Computed values

monoclinic PdHf₇O₁₆ (Cc) by G0W0 with the Bethe-Salpeter equation (from r2SCAN) -> theoretical G0W0+BSE optical gap 2.11 eV, theoretical excitonic binding energy entering the optical bandgap 1.10 eV
monoclinic Li₅AuO₄ (C2/m) by G0W0 with the Bethe-Salpeter equation (from r2SCAN) -> theoretical G0W0+BSE optical gap 2.82 eV, G0W0-BSE energy of the first direct exciton 2.86 eV, theoretical excitonic binding energy entering the optical bandgap 1.96 eV
orthorhombic CsRbC₂O₄ (Pnma) by G0W0 with the Bethe-Salpeter equation (from r2SCAN) -> theoretical G0W0+BSE optical gap 4.04 eV, G0W0-BSE energy of the first direct exciton 4.07 eV, theoretical excitonic binding energy entering the optical bandgap 2.79 eV
orthorhombic W₂TeI₂ (Cmcm) by G0W0 with the Wannier-Mott model (from r2SCAN) (remark: with the binding by the Wannier-Mott model) -> theoretical G0W0+BSE optical gap 1.07 eV, G0W0-BSE energy of the first direct exciton 1.07 eV
tetragonal Cs₂NaLi₄SbTe₂ (I4/mmm) by G0W0 with the Bethe-Salpeter equation (from r2SCAN) -> theoretical G0W0+BSE optical gap 2.37 eV, G0W0-BSE energy of the first direct exciton 2.37 eV, theoretical excitonic binding energy entering the optical bandgap 0.19 eV
monoclinic LiMgCdGaO₄ (P2/m) by G0W0 with the Bethe-Salpeter equation (from r2SCAN) (remark: estimated for the indirect exciton, with the direct one at 4.43 eV) -> theoretical G0W0+BSE optical gap 4.19 eV
rutile SnO₂ by G0W0 with the Wannier-Mott model (from r2SCAN) (remark: with the binding by the Wannier-Mott model) -> theoretical G0W0+BSE optical gap 3.26 eV, G0W0-BSE energy of the first direct exciton 3.26 eV; vs measured: band gap = 3.5 eV (rutile)
triclinic AlSi₂B₄O₅N₄(OH) (P1̄) by G0W0 with the Bethe-Salpeter equation (from r2SCAN) (remark: estimated for the indirect exciton, with the direct one at 5.79 eV) -> theoretical G0W0+BSE optical gap 5.03 eV
PbSeO4 (C2/c) by G0W0 with the Bethe-Salpeter equation (from r2SCAN) (remark: estimated for the indirect exciton, with the direct one at 5.01 eV) -> theoretical G0W0+BSE optical gap 4.86 eV; vs measured: PbSeO4 (P21/c): band gap = 4.3 eV (powder, diffuse reflectance)
monoclinic PbGe₂O₅ (P2₁/c) by G0W0 with the Bethe-Salpeter equation (from r2SCAN) (remark: estimated for the indirect exciton, with the direct one at 4.99 eV) -> theoretical G0W0+BSE optical gap 4.65 eV
orthorhombic perovskite LaScO₃ by G0W0 with the Bethe-Salpeter equation (from r2SCAN) -> theoretical G0W0+BSE optical gap 6.51 eV, G0W0-BSE energy of the first direct exciton 6.51 eV, theoretical excitonic binding energy entering the optical bandgap 0.48 eV; vs measured: band gap = 6.0 eV (onset of optical conductivity)
trigonal LaTiSbO₆ (P312) by G0W0 with the Bethe-Salpeter equation (from r2SCAN) (remark: estimated for the indirect exciton, with the direct one at 4.55 eV) -> theoretical G0W0+BSE optical gap 4.39 eV